Task: estimate the HSE06 hybrid DFT result for ordered BaZr0.5Ti0.5O3 [Fm-3m].
Answer: calculated width of the largest electronic gap close to E_F 3.752 eV and calculated highest occupied to lowest unoccupied eigenvalue gap 3.752 eV
As measured, BaZr0.5Ti0.5O3 (alloy, Pm-3m) has a band gap of 3.3 eV (diffuse reflectance).

Q: What does PET-OMat-S (machine-learned potential) give for ReCrO4 [P-43m]?
A: The bulk modulus B_0 is 30 GPa.

Task: estimate the r2SCAN meta-GGA result for a neutral vacancy on the antimony sublattice in Al3PAsSb [P3m1] (24-atom cell, μ_i = μ_i(pure element)) (remark: doubtful).
Answer: formation enthalpy 3.19 eV

Task: estimate the SevenNet-l3i5 (machine-learned potential) result for a (010)-oriented WTaSi4 surface [Cmmm] (8.0-Å-thick slab).
Answer: E_surf 1.46 J m⁻²

Task: estimate the SevenNet-0+D3(BJ) (machine-learned potential) result for a neutral lithium interstitial defect in antimony sulphoiodide [Pnma] (24-atom cell, μ_i = μ_i(pure element)).
Answer: formation enthalpy -1.70 eV

Q: What does DFT (PBEsol) give for VTiSi4 [P21/m]?
A: The density of states within about 0.4 eV of the Fermi energy is 0.495 states/eV per atom.

Task: estimate the rev-vdW-DF2 result for an antimony-on-selenium substitution in iron monoselenide [P4/nmm] (Sb doping level: 12.5%) (remark: doubtful).
Answer: cell parameter a 3.629 angstrom, unit-cell parameter c 5.652 angstrom, mean dopant–neighbour distance over the 4 closest atoms 2.511 angstrom and ΔV_atom/V_atom 2.477 %

Q: What does DFT-LDA give for iron monoaluminide [Pm-3m] (remark: doubtful: it includes the strain energy of another functional's geometry)?
A: The ΔH_f is -0.32 eV per atom.
Measurements on it find a formation enthalpy of -50 kJ/mol (B2).

Task: estimate the DFT (PBE) result for a gallium-on-silicon substitution in MnCaSi [P4/nmm] (1 out of 8).
Answer: substitution energy E_sub 0.77 eV

Q: What does DFT (PBEsol) give for a (010) slab of ordered Ba0.5Sr0.5 (~13 Å thick ({110} of the parent cubic lattice), outermost Ba replaced by Ca)?
A: The average nearest-neighbor distance is 3.929 angstrom, the vertical distance between the top and bottom atoms is 9.758 angstrom and the nearest-neighbour separation between a substitutional atom and the host film is 3.862 angstrom.

Q: What does r2SCAN meta-GGA give for W2MoCrN4 [Cm]?
A: The density of states within about 0.4 eV of the Fermi energy is 0.449 states/eV per atom, the near-E_F spin polarization is 21.84 % and the maximum spin magnetic moment on a single atom is 2.142 μB.

Task: estimate the DFT (PBE) result for SnIn7Sb6As2 [Fmm2] (short dopant–dopant distance) (remark: doubtful).
Answer: total magnetic moment per cell 0.497 μB, maximum spin magnetic moment on a single atom 0.035 μB and pair interaction energy E_int (negative values indicate attraction) 0.370 eV